Simulation summary

Ba2Ir2CoRhB4 (C222) by r2SCAN meta-GGA => unit-cell parameter a 5.454 Å, lattice constant b 11.47 Å, c 5.453 Å, density 8.413 g/cm3, average distance from each atom to its closest neighbor 2.321 Å
Mo3Ru (Pm-3n) by r2SCAN meta-GGA => unit-cell parameter a 4.956 Å, density 10.61 g/cm3, average distance from each atom to its closest neighbor 2.551 Å
Si2C3 (I-4m2) by r2SCAN meta-GGA => unit-cell parameter a 2.972 Å, c 21.31 Å, density 3.252 g/cm3, average distance from each atom to its closest neighbor 1.817 Å, d_min(Si–first shell) 1.853 Å, maximum distance from Si to its first-shell neighbors 1.858 Å
VFeCoGa (F-43m) by DFT (PBEsol) => unit-cell parameter a 5.664 Å, density 8.606 g/cm3, average distance from each atom to its closest neighbor 2.453 Å [measured: a = 5.806 Å (polycrystal, 295 K, powder XRD)]
Na3TaSe4 (I-42m), under 3 GPa pressure by r2SCAN meta-GGA (remark: doubtful: two programs disagree under PBEsol) => unit-cell parameter a 6.293 Å
LaGeNO2 (Imma) by HSE06 hybrid DFT => unit-cell parameter a 5.470 Å, lattice constant b 7.526 Å, c 5.560 Å, density 7.473 g/cm3, average distance from each atom to its closest neighbor 2.036 Å
V2IrC (R3m), uniaxially strained by -0.5% along [11-20] by r2SCAN meta-GGA => unit-cell parameter a 2.834 Å, c 19.65 Å, density 11.20 g/cm3, average distance from each atom to its closest neighbor 2.158 Å, d_min(Ir–first shell) 2.662 Å, maximum distance from Ir to its first-shell neighbors 2.834 Å
ilmenite-type MnGeO3 (R-3) by r2SCAN meta-GGA => unit-cell parameter a 5.009 Å, c 14.36 Å, density 5.604 g/cm3, average distance from each atom to its closest neighbor 1.915 Å [measured: a = 5.015, c = 14.331 Å (ilmenite); MnGeO3 (orthopyroxene, Pbca): density 4.777 g/cm³ (calculated from lattice constants, X-ray diffraction)]
TaMoB2 (C2) by r2SCAN meta-GGA => unit-cell parameter a 3.226 Å, lattice constant b 8.557 Å, c 3.117 Å, density 11.53 g/cm3, average distance from each atom to its closest neighbor 2.111 Å, average distance between Mo and its 7 nearest neighbours 2.387 Å
PtPdSi (P4/nmm) by r2SCAN meta-GGA => unit-cell parameter a 3.742 Å, c 6.235 Å, density 12.54 g/cm3, average distance from each atom to its closest neighbor 2.351 Å, average distance between Pd and its 12 nearest neighbours 2.701 Å
MgHg3SSe2Te (Cm), -2.4% biaxial strain in the (100) plane by r2SCAN meta-GGA => unit-cell parameter a 8.786 Å, lattice constant b 8.499 Å, c 7.335 Å, density 6.898 g/cm3, average distance from each atom to its closest neighbor 2.552 Å, d_min(Te–first shell) 2.778 Å
SrMg2N2 (P-3m1), (0001) biaxial strain, ε = -1% by r2SCAN meta-GGA => unit-cell parameter a 3.574 Å, c 6.382 Å, density 3.863 g/cm3, average distance from each atom to its closest neighbor 2.258 Å, d_min(N–first shell) 2.139 Å, maximum distance from N to its first-shell neighbors 2.232 Å [measured: unstrained SrMg2N2 (P-3m1): a = 3.622, c = 6.359 Å]
Cs2ThBr5I (I4mm) by r2SCAN meta-GGA => unit-cell parameter a 8.098 Å, c 11.60 Å, density 4.471 g/cm3, average distance from each atom to its closest neighbor 3.132 Å, average nearest-neighbor distance for bromine atoms 2.836 Å
TaPt2SSe5 (P3m1), under 2 GPa pressure by r2SCAN+D3(BJ) => unit-cell parameter a 3.603 Å, c 16.29 Å, density 9.051 g/cm3, average distance from each atom to its closest neighbor 2.505 Å, d_min(S–first shell) 2.403 Å, maximum distance from S to its first-shell neighbors 2.403 Å
Ga2Al3N5 (I4/mmm), under 8 GPa pressure by r2SCAN meta-GGA => unit-cell parameter a 2.883 Å, c 20.40 Å, density 5.688 g/cm3, average distance from each atom to its closest neighbor 2.017 Å, d_min(N–first shell) 1.984 Å, maximum distance from N to its first-shell neighbors 2.061 Å
CrAu8 (I4/mmm) by r2SCAN meta-GGA => unit-cell parameter a 8.709 Å, c 4.115 Å, density 17.32 g/cm3, average distance from each atom to its closest neighbor 2.865 Å
Ag2HgSiSe3Te (Cm), (001) biaxial strain, ε = +1.5% by r2SCAN meta-GGA => unit-cell parameter a 8.661 Å, lattice constant b 8.500 Å, c 7.294 Å, density 6.133 g/cm3, average distance from each atom to its closest neighbor 2.468 Å, d_min(Se–first shell) 2.291 Å
RbAuC2 (P4/mmm) by r2SCAN meta-GGA => unit-cell parameter a 4.493 Å, c 5.191 Å, density 4.856 g/cm3, average distance from each atom to its closest neighbor 1.923 Å, d_min(C–first shell) 1.239 Å, maximum distance from C to its first-shell neighbors 1.239 Å
CoMoN2 (P63mc) by r2SCAN meta-GGA => unit-cell parameter a 2.888 Å, c 11.39 Å, density 7.383 g/cm3, average distance from each atom to its closest neighbor 1.976 Å
BaNiZn (P-6m2) by r2SCAN meta-GGA => unit-cell parameter a 4.272 Å, c 4.677 Å, density 5.872 g/cm3, average distance from each atom to its closest neighbor 2.777 Å
Cd4BeTe5 (R3m), -1% uniaxial strain along [0001] by r2SCAN meta-GGA => unit-cell parameter a 4.522 Å, c 55.25 Å, density 5.585 g/cm3, average distance from each atom to its closest neighbor 2.716 Å, d_min(Te–first shell) 2.417 Å, maximum distance from Te to its first-shell neighbors 2.818 Å
KTlS (P3m1) by r2SCAN meta-GGA => unit-cell parameter a 4.254 Å, c 6.133 Å, density 4.760 g/cm3, average distance from each atom to its closest neighbor 2.927 Å, average distance between K and its 3 nearest neighbours 3.063 Å
LiF (P63/mmc) by DFT (PBEsol) => unit-cell parameter a 3.297 Å, c 4.006 Å, density 2.284 g/cm3, average distance from each atom to its closest neighbor 1.904 Å [measured: LiF (Fm-3m): density 2.6 g/cm³ (single crystal, 293 K)]
LiH4WNS4 (I-4) by HSE06+D3 => unit-cell parameter a 7.973 Å, c 5.922 Å, density 2.974 g/cm3, average distance from each atom to its closest neighbor 1.681 Å
Sr2SnO2SeS (Cm), (100) biaxial strain, ε = +0.5% by r2SCAN meta-GGA => unit-cell parameter a 12.14 Å, lattice constant b 3.911 Å, c 7.207 Å, density 4.959 g/cm3, average distance from each atom to its closest neighbor 2.323 Å, d_min(Sn–first shell) 1.982 Å
C40 TaGe2 by DFT (PBEsol) => unit-cell parameter a 4.942 Å, c 6.730 Å, density 11.42 g/cm3, average distance from each atom to its closest neighbor 2.652 Å, average distance between Ge and its 10 nearest neighbours 2.774 Å [measured: a = 4.96, c = 6.75 Å (C40), density 11.28 g/cm³ (CrSi2 type, pycnometric)]
LaAgMo2O8 (I-4) by r2SCAN meta-GGA => unit-cell parameter a 5.372 Å, c 11.59 Å, density 5.628 g/cm3, average distance from each atom to its closest neighbor 1.899 Å, d_min(O–first shell) 1.776 Å, maximum distance from O to its first-shell neighbors 1.778 Å
CuCrSe2 (R3m), under 10 GPa pressure by r2SCAN meta-GGA => unit-cell parameter a 3.580 Å, c 18.73 Å, density 6.555 g/cm3, average distance from each atom to its closest neighbor 2.332 Å, d_min(Cr–first shell) 2.444 Å, maximum distance from Cr to its first-shell neighbors 2.692 Å [measured: CuCrSe2 (R3m) at ambient pressure: a = 3.676, c = 19.37 Å (diffraction)]
SnGeSeTe (R3m), at 1 GPa by r2SCAN meta-GGA => unit-cell parameter a 4.187 Å, c 21.62 Å, density 6.039 g/cm3, average distance from each atom to its closest neighbor 2.824 Å, d_min(Ge–first shell) 2.828 Å, maximum distance from Ge to its first-shell neighbors 3.108 Å
Hf2TiSe3S3 (P1), under 4.5 GPa pressure by r2SCAN+D3(BJ) => unit-cell parameter a 6.149 Å, lattice constant b 6.158 Å, c 6.672 Å, density 6.583 g/cm3, average distance from each atom to its closest neighbor 2.482 Å, d_min(Se–first shell) 2.542 Å
AgIn3Sb2Te2 (P-4m2), +2% biaxial strain in the (001) plane by r2SCAN meta-GGA => unit-cell parameter a 4.701 Å, c 12.75 Å, density 5.608 g/cm3, average distance from each atom to its closest neighbor 2.828 Å, d_min(In–first shell) 2.843 Å, maximum distance from In to its first-shell neighbors 2.866 Å
CaH2CdO2Cl2 (P3m1) by r2SCAN meta-GGA => unit-cell parameter a 3.773 Å, c 10.02 Å, density 3.462 g/cm3, average distance from each atom to its closest neighbor 1.729 Å